formula; symmetry; case; theory; remark; result; experimental value
Ge₂VSbTe₅; P3m1; -; rev-vdW-DF2; -; "density of states N(E) averaged over approximately E_F ± 0.2 eV 0.445 states/eV per atom; spin polarisation near the Fermi level 90.54 %; largest on-site spin moment 2.106 Bohr magnetons"; -
Fe2AsBr; P-6m2; -; PBE; -; "density of states N(E) averaged over approximately E_F ± 0.2 eV 0.888 states/eV per atom; Fermi velocity averaged over the Fermi surface 2.185 10⁵ m/s; spin polarisation near the Fermi level -48.56 %; largest on-site spin moment 1.838 Bohr magnetons"; -
AgSbTe2; P4/mmm; -; PBE; doubtful; "density of states N(E) averaged over approximately E_F ± 0.2 eV 0.423 states/eV per atom; Fermi velocity averaged over the Fermi surface 5.235 10⁵ m/s"; -
LaBiRu₂O₆; R32; at 7.5 GPa; PBEsol; doubtful; density of states N(E) averaged over approximately E_F ± 0.2 eV 0.533 states/eV per atom; -
Pt3Cd3Ga2; Pmm2; -; rev-vdW-DF2; -; density of states N(E) averaged over approximately E_F ± 0.2 eV 0.335 states/eV per atom; -
CoMoGe₂; P2₁; +2% uniaxial strain along [010]; PBEsol; -; "density of states N(E) averaged over approximately E_F ± 0.2 eV 0.877 states/eV per atom; strain energy E_s 3.668 meV atom⁻¹; uniaxial stress σ (positive in tension) 4.329 GPa"; -
HNiS2; Cmcm; -; LDA; -; density of states N(E) averaged over approximately E_F ± 0.2 eV 0.314 states/eV per atom; -
ZrMoS₄; Cm; on the lattice of TiMoS4; PBE+D3(BJ); -; density of states N(E) averaged over approximately E_F ± 0.2 eV 0.510 states/eV per atom; -
LaFeO₃; R3̄c; at 4 GPa; PBEsol; -; "density of states N(E) averaged over approximately E_F ± 0.2 eV 0.540 states/eV per atom; spin polarisation near the Fermi level -65.03 %; largest on-site spin moment 2.442 Bohr magnetons"; LaFeO3 (orthorhombic perovskite, Pnma) at ambient pressure: ordered moment 4.6 μB (for Fe)
tetragonal CsO2; I4/mmm; -3.6% biaxial strain in the (001) plane, other dimensions held; r2SCAN; -; "density of states N(E) averaged over approximately E_F ± 0.2 eV 2.156 states/eV per atom; Fermi velocity averaged over the Fermi surface 0.958 10⁵ m/s; strain energy E_s 14.49 meV atom⁻¹; average in-plane normal stress (+ tensile, − compressive) -2.811 GPa"; -
LaIrP; I4₁md; -0.75% biaxial strain in the (110) plane; r2SCAN; -; "density of states N(E) averaged over approximately E_F ± 0.2 eV 0.600 states/eV per atom; strain energy E_s 1.667 meV atom⁻¹; average in-plane normal stress (+ tensile, − compressive) -1.681 GPa"; -
Mn₂FePtNi₄; Pmm2; +3% biaxial strain in the (010) plane; PBE; -; "density of states N(E) averaged over approximately E_F ± 0.2 eV 1.080 states/eV per atom; spin polarisation near the Fermi level 10.65 %; largest on-site spin moment 3.563 Bohr magnetons"; -